{"compound": "rutile HfO2", "space_group": "#136", "method": "r2SCAN", "shear modulus [GPa]": 109, "Young's modulus [GPa]": 281, "experimental value": "HfO2 (P21/c): shear modulus = 109.2 GPa (powder, sonic resonance at room temperature); HfO2 (monoclinic, P21/c): Young's modulus = 240 GPa (298 K)"}
{"compound": "antifluorite K2O", "space_group": "#225", "method": "r2SCAN+rVV10", "shear modulus [GPa]": 16, "Young's modulus [GPa]": 40}